We ran BLYP on TiTaO4 [Cmmm] and found that its volume is 11.7 Å³/atom.

When Ca2P [R-3m] is calculated with GGA-PBEsol, the volume is 33.5 Å³/atom.

We ran GGA-PBEsol on Mg2AsI [P3m1] and found that its volume is 26.4 Å³/atom.

When TiZrPbSrO6 [P4mm] is calculated with MACE-MPA-0 (machine-learned potential), the volume is 13.9 Å³/atom.

We ran PBE+D3(BJ) on Ga3Te2Se [C2/m] and found that its volume is 28.1 Å³/atom.

When hafnium mononitride [Immm] is calculated with GGA-PBEsol, the volume is 11.3 Å³/atom. As measured, HfN (Fm-3m) has a volume of 11.53 Å³/atom (diffraction).

When CdHgS2 [Pca21] is calculated with GGA-PBEsol, the volume is 25.2 Å³/atom.

When NbTi2TaO8 [Pmmm] is calculated with MACE-MPA-0 (machine-learned potential), the volume is 11.5 Å³/atom.

When Cu2Pt [I4/mmm] is calculated with PET-OMat-S (machine-learned potential), the volume is 13.1 Å³/atom.

We ran PET-MAD-S 1.6 (machine-learned potential) on hcp cadmium metal and found that its volume is 22.3 Å³/atom. Experimentally, it has a volume of 21.59 Å³/atom (diffraction).

We ran r²SCAN on baddeleyite-type TiO2 [P21/c] and found that its volume is 9.7 Å³/atom. As measured, TiO2 (P21/c) has a volume of 8.68 Å³/atom (diffraction).

When InGaPSb [P3m1] is calculated with MACE-MPA-0 (machine-learned potential), the volume is 28.2 Å³/atom.

We ran MACE-MPA-0 (machine-learned potential) on Cu2ThSi2 [P4/nmm] and found that its volume is 16.8 Å³/atom.

We ran GGA-PBE on HfCuRbN2 [P-4m2] and found that its volume is 19.0 Å³/atom.

When SnZn2GeO6 [C2/m] is calculated with SevenNet-0+D3(BJ) (machine-learned potential), the volume is 11.6 Å³/atom.

We ran GGA-PBE on ordered Sn0.5Ge0.5 [R-3m] and found that its volume is 30.0 Å³/atom.

We ran GGA-PBEsol on Ni2KSe2 [I4/mmm] and found that its volume is 19.2 Å³/atom. As measured, it has a volume of 20.49 Å³/atom (300 K, diffraction).

We ran SevenNet-0 (machine-learned potential) on BiTa [I41md] and found that its volume is 24.0 Å³/atom.

We ran GGA-PBEsol on CoRuAl2 [P4/mmm] and found that its volume is 12.3 Å³/atom.

We ran SevenNet-l3i5+D3(BJ) (machine-learned potential) on CdCa3Rb4Cl12 [Im-3m] and found that its volume is 30.1 Å³/atom.

We ran GGA-PBEsol on fcc lanthanum(III) hydride and found that its volume is 10.4 Å³/atom.

When In4PSbAs2 [Pmm2] is calculated with PET-OMat-S (machine-learned potential), the volume is 30.4 Å³/atom.

We ran MEAM (force field) on Fe5Mn [C2/m] and found that its volume is 11.8 Å³/atom.

When NbTaK2O6 [Fm-3m] is calculated with GGA-PBE, the volume is 13.0 Å³/atom.